compound, symmetry, case, method, remark, result, measured
ZrSc7Sn4, I-42m, -, PET-OMat-S (machine-learned potential), -, atomic volume 24.0 A^3/atom, -
KAuSeS, Pmc2_1, -, HSE06 hybrid DFT, -, calculated energy band gap 1.83 eV, -
potassium barium rhenium oxide (KBa2ReO6), Fm-3m, -, DSH, -, calculated energy band gap 4.18 eV, -
Mg4SSe3, Pm-3m, -1.6% uniaxial strain along [110], HSE06 hybrid DFT, -, calculated lowest direct bandgap 2.736 eV, -
rock-salt SnTe, -, (111)-plane biaxial strain: +2%, PBEsol+SOC, without LO-TO splitting, top zone-centre optical mode 31 1/cm, "unstrained SnTe (rock salt, Fm-3m): zone-centre TO phonon 3.2 meV (4 K)"
Cu2Sc2S3Te, C2, -, r2SCAN+SOC, -, calculated energy band gap 0.67 eV, -
La-Pd-Hg-Ga compound LaPdHgGa2, I-4m2, -, HSE06 hybrid DFT, -, atomic volume 21.1 A^3/atom, -
Hg4SSeTe2, P-42m, -, r2SCAN meta-GGA, -, atomic volume 31.5 A^3/atom, -
nickel germanide (NiGe2), Pnnm, -, DFT-LDA, -, formation energy per atom -0.21 eV per atom, -
Ti-Nb-Rh compound Ti5NbRh2, P-4m2, -, HSE06 hybrid DFT, doubtful: it includes the strain energy of another functional's geometry, formation energy per atom -0.46 eV per atom, -
Hf-Mo-Pd compound Hf2MoPd, Fm-3m, -, PET-OMat-S (machine-learned potential), -, atomic volume 18.0 A^3/atom, -
AuAsS2, P-1, -, DFT (PBEsol), -, calculated density 5.997 g/cc; avg. NN distance r_NN 2.284 Å; length of lattice vector a 5.289 Å; length of lattice vector b 6.100 Å; c 6.211 Å; mean As–neighbor distance (4 nearest neighbors) 2.438 Å, -
Li-Sc-Bi compound Li3ScBi2, P-3m1, -, r2SCAN meta-GGA, without LO-TO splitting, top zone-centre optical mode 386 1/cm, -
Sc-Zr-Cd-Zn compound ScZrCdZn, P4mm, -, r2SCAN+D3(BJ), -, atomic volume 19.6 A^3/atom, -
cadmium mercury zinc selenide (CdHgZn2Se4), Amm2, -, DFT (PBEsol), doubtful: the gap is so narrow that the bands may be inverted, conduction-band effective mass 0.03 m_e, -
La-Au-Ag-Zn compound LaAu2AgZn2, P-3m1, -, r2SCAN meta-GGA, -, formation energy per atom -0.52 eV per atom, -
3R-MoS2, R3m, -, DFT-LDA, without LO-TO splitting, top zone-centre optical mode 471 1/cm, "MoS2 (P63/mmc): highest zone-centre phonon 470 cm⁻¹ (300 K, infrared reflectivity)"
Ta8Al2SiGe, P422, -, r2SCAN meta-GGA, -, calculated density 13.30 g/cc; avg. NN distance r_NN 2.613 Å; length of lattice vector a 6.270 Å; c 5.089 Å; mean Si–neighbor distance (10 nearest neighbors) 2.627 Å; mean Ge–neighbor distance (10 nearest neighbors) 2.677 Å, -
cesium rubidium lead iodide (Cs3RbPb4I12), Pm, -, DFT (PBEsol), -, calculated density 5.441 g/cc; avg. NN distance r_NN 3.288 Å; length of lattice vector a 10.39 Å; length of lattice vector b 4.751 Å; c 17.54 Å; lattice parameter β (conventional cell) 90.09 deg, -
tantalum oxide (Ta2O5), C2/m, (100)-plane biaxial strain: +2%, HISS+SOC, -, calculated energy band gap 5.45 eV, unstrained Ta2O5 (phase not stated): band gap 3.9 eV
Ti4Ag, I4/mmm, -, SevenNet-l3i5 (machine-learned potential), -, atomic volume 17.4 A^3/atom, -
V-Au-Ga compound VAuGa2, P4/mmm, -, HSE06 hybrid DFT, without LO-TO splitting, top zone-centre optical mode 292 1/cm, -
chromium gallium niobium oxide (CrGaNb2O8), C2/m, -, DFT (PBEsol), -, transverse elastic wave velocity in the polycrystal 2.987 km s⁻¹; θ_D^el 427.9 K, -
Ti-Ru-Ag-Al compound TiRu2AgAl2, Cmmm, -, r2SCAN meta-GGA, -, atomic volume 14.3 A^3/atom, -
cesium bromide (CsBr), P6_3/mmc, -, HSE06 hybrid DFT, without LO-TO splitting, top zone-centre optical mode 84 1/cm, CsBr (Pm-3m): highest zone-centre phonon 76.39 cm⁻¹ (measured phonon dispersion)
EuGe2-type BaSi2, -, -, PBEsol+SOC, -, calculated energy band gap 0.00 eV, "BaSi2 (orthorhombic): band gap 1.3 eV (polycrystal, resistivity vs temperature)"
Zr2Si3C5, I-4m2, -, DFT (PBEsol), -, atomic volume 12.5 A^3/atom, -
lutetium lead iodide (Lu2PbI2), R-3m, (0001)-plane biaxial strain: -0.75%, HSE06+D3(BJ), -, calculated energy band gap 0.24 eV, -
palladium silicide (PdSi2), Pnnm, -, TM, -, atomic volume 15.4 A^3/atom, -
Hg4ZnSTe4, Cm, -, SCAN+rVV10, doubtful: it includes the strain energy of another functional's geometry, formation energy per atom -0.21 eV per atom, -
Mg-Cu-Ga compound Mg4CuGa, I422, "+3% (100) biaxial strain, out-of-plane dimension fixed", DFT (PBEsol), -, mean density of states in a window of roughly ±0.2 eV centred on E_F 0.377 states/eV per atom; elastic strain energy 11.15 meV/atom; mean in-plane stress (negative in compression) 3.006 GPa, -
In5AlP4Sb2, P3m1, -, DFT (PBEsol), -, formation energy per atom -0.15 eV per atom, -